Calculated properties

carborundum (P6̄m2, no. 187), two-dimensional crystal, number of layers: 4 | LDA (remark: doubtful) | ionization energy: 5.45 eV; vs measured: SiC (phase not stated): ionisation energy 6.5 eV (approximate value)
WSeTe (P6₃mc, no. 186), two-dimensional crystal, number of layers: 2 | rVV10 (remark: doubtful) | ionization energy: 4.17 eV
ZrNa₄CO₆ (100) (C2, no. 5), 14.0 Å thick | PBE | ionization energy: 4.42 eV
AlBNP (112̄0) (P3m1, no. 156), 7.9 Å thick | HSE06@PBE | ionization energy: 5.64 eV
ZnS, (110) film, about 10 Å thick, with Se for the outermost S | LDA | ionization energy: 5.87 eV
WSSe, two-dimensional crystal | HSE06@PBE (remark: doubtful) | ionization energy: 6.02 eV
titanium(IV) oxide(B), (110) facet, 10.7 Å thick | PBE | ionization energy: 7.29 eV; vs measured: TiO2 (P42/mnm): ionisation energy 8 eV ((110) face)
hexagonal-diamond germanium (0001) (P6₃/mmc, no. 194), 6.6 Å thick hydrogen-passivated film | HSE03 | ionization energy: 4.71 eV